Calculated properties

| compound | space group | case | functional | remark | volume per atom [A^3/atom] | experiment |
|---|---|---|---|---|---|---|
| CrNbS4 | P-6m2 | -2.4% biaxial strain in the (0001) plane | r2SCAN+rVV10 | doubtful | 17.2 | - |
| TaNbS5 | Imma | - | DFT (PBE) | - | 24.9 | - |
| cubic CdTe | - | +1% uniaxial strain along [111] | PET-OMAD-S+D3(BJ) (machine-learned potential) | - | 33.1 | unstrained CdTe (F-43m): volume = 34.01 Å³/atom (diffraction) |
| SnSb2Se2Te2 | R-3m | - | r2SCAN meta-GGA | - | 28.6 | - |
| L12 LaPd3 | Pm-3m | - | DFT (PBE) | - | 19.2 | volume = 18.89 Å³/atom (diffraction) |
| Ni6AlSn6 | P6/mmm | - | DFT (PBE) | - | 16.7 | - |
| GaB3N2As2 | Amm2 | - | DFT (PBEsol) | - | 11.2 | - |
| Sc4AlN5 | R-3m | - | PET-MAD-S 1.6 (machine-learned potential) | - | 10.7 | - |
| shandite-type Ni3Sn2S2 | - | - | vdW-DF2 | - | 19.9 | volume = 16.25 Å³/atom (diffraction) |
| wurtzite MgTe | P6_3mc | +2% uniaxial strain along [1-100] | PET-OMAD-S (machine-learned potential) | - | 33.5 | unstrained MgTe (P63mc): volume = 33.00 Å³/atom (diffraction) |
| B4As3Sb | Cm | - | GFN1-xTB (tight binding) | - | 13.8 | - |
| Co3As4O14 | P-1 | - | PBE+U | - | 12.7 | - |
| 3R-TaS2 | R3m | at 1 GPa | DFT-LDA | - | 17.8 | TaS2 (Fmm2) at ambient pressure: volume = 35.06 Å³/atom (diffraction) |
| Co21Cd2B6 | Fm-3m | - | DFT (PBE) | - | 10.2 | - |
| MnCoAlSi | F-43m | - | vdW-DF-C09 | - | 11.1 | - |
| Zn2GeSiN4 | P21 | - | PET-OMat-S (machine-learned potential) | - | 11.1 | - |
| KRbInLiCl6 | F-43m | - | PET-OMat-S (machine-learned potential) | - | 27.1 | - |
| WMo7N8 | P-6m2 | - | DFT (PBE) | - | 10.1 | - |
| ZrTaSi2 | Pmmm | - | PET-OMAD-S (machine-learned potential) | - | 16.4 | - |
| GeSiO4 | P-42_1m | - | LAK | - | 8.7 | - |
| SnSi5C6 | Pm | -0.75% biaxial strain in the (001) plane | DFT (PBEsol) | - | 11.1 | - |
| Pb2ZrTiO6 | Pmm2 | -0.5% biaxial strain in the (001) plane | MACE-MPA-0 (machine-learned potential) | doubtful: it relaxed to a cell whose proportions differ from the given one's by over 8% | 14.8 | - |
| Sn7Si | P3m1 | +1.5% biaxial strain in the (10-10) plane | DFT (PBEsol) | - | 33.6 | - |
| I-AuBr | - | - | PBE+D3(BJ) | - | 28.2 | volume = 27.85 Å³/atom (diffraction) |